| formula | space group | case | method | remark | result | experimental value |
|---|---|---|---|---|---|---|
| CoRh3Sb4P4 | P1 | - | MVS | - | calculated band-gap energy 0.42 eV | - |
| rock-salt CaO | Fm-3m | -3.6% biaxial strain in the (110) plane | rVV10 | - | hole eff. mass (directional harmonic avg.) 0.849 m0; energy difference ΔE with respect to the unstrained lattice 29.08 meV atom⁻¹; average in-plane normal stress (+ tensile, − compressive) -9.660 GPa | - |
| SnIn4Ni3 | P4mm | ε_[110] = +0.75%, uniaxial | DFT (PBEsol) | - | energy difference ΔE with respect to the unstrained lattice 0.242 meV atom⁻¹; stress along the uniaxial loading direction (positive for tension) 0.703 GPa | - |
| AlCu3S4 | I-42m | - | DFT (PBEsol) | - | formation energy -0.53 eV per atom | - |
| layered lithium chromium oxide | - | +1.6% uniaxial deformation along [0001], cell otherwise fixed | MACE-MPA-0 (machine-learned potential) | not the ground state; without LO-TO splitting | ω_max(Γ) 505 cm^-1 | unstrained LiCrO2 (R-3m): highest zone-centre phonon 589 cm⁻¹ (powder, Raman scattering at ambient conditions) |
| TaTiO4 | C2/m | - | DFT (PBEsol) | doubtful | formation energy -2.92 eV per atom | - |
| cubic sodium thioantimonate | - | - | DFT (PBEsol) | - | formation energy -0.78 eV per atom | - |
| TaVNi2O6 | R3 | - | OFR2 | doubtful: it includes the strain energy of another functional's geometry | formation energy -1.99 eV per atom | - |
| Al8Pt3CuRu4 | I4/mmm | - | DFT (PBEsol) | - | DOS near EF (about ±0.4 eV) 0.279 states/eV per atom | - |
| SrCuCrS3 | P21/m | spins 90° spiral | WC | - | total magnetic moment per atom 0.00 Bohr magnetons per atom | - |
| silver antimony telluride | Cmmm | lattice fixed to that of AuSbTe2 | AM05 | - | calculated band-gap energy 0.00 eV | unstrained AgSbTe2 (Fm-3m): band gap 0.01 eV (very narrow gap, indirect) |
| SnK2I6 | P2_1/c | - | PET-OMat-S (machine-learned potential) | without LO-TO splitting | ω_max(Γ) 153 cm^-1 | - |
| Zn4RbP3 | R-3m | - | r2SCAN meta-GGA | - | average volume per atom 20.6 Å³/atom | Zn4RbP3 (P4/mmm): volume 20.74 Å³/atom (200 K, diffraction) |
| post-perovskite Fe2O3 | Cmcm | - | rigid-ion Morse (force field) | - | average volume per atom 9.0 Å³/atom | Fe2O3 (R-3c): volume 10.06 Å³/atom (diffraction) |
| CO2 | P42/mnm | at 2 GPa | vdW-DF3-opt1 | - | calculated band-gap energy 6.51 eV | - |
| cubic double perovskite ZnUBa2O6 | - | (001) plane strained biaxially by +4.5% | SevenNet-0 (machine-learned potential) | - | average volume per atom 16.0 Å³/atom | - |
| Au4AgPd | C2/m | - | DFT (PBEsol) | - | average volume per atom 16.5 Å³/atom | - |
| YGe | P63/mmc | started as wurtzite | DFT (PBEsol) | - | formation energy -0.31 eV per atom | - |
| InFe2Hf | P4/mmm | - | r2SCAN meta-GGA | - | DOS near EF (about ±0.2 eV) 0.860 states/eV per atom; mean Fermi speed 2.814 10⁵ m/s; spin polarization ratio near the Fermi energy -33.88 %; highest spin moment of any atom 2.645 Bohr magnetons | - |
| tantalum diselenide | P-6m2 | (0001) plane strained biaxially by +1.5% | r2SCAN+D3(BJ) | - | εzz (z normal to the (0001) plane) -0.497 % | - |
| CdMgSeTe | R3m | - | PBEsol+D3(BJ) | - | average volume per atom 29.1 Å³/atom | - |
| Cd3Y2Si2 | C2/m | - | r2SCAN meta-GGA | - | average volume per atom 21.5 Å³/atom | - |
| Cu5AgP | P4/mmm | - | r2SCAN meta-GGA | - | reflectivity at 589 nm 59.62 %; n(589 nm) 2.204; extinction coefficient at 589 nm 3.401; n(193 nm) 1.247; extinction coefficient at 193 nm 1.588 | - |
| zirconium dodecaboride | Fm-3m | - | r2SCAN+D3(BJ) | - | formation energy -0.24 eV per atom | - |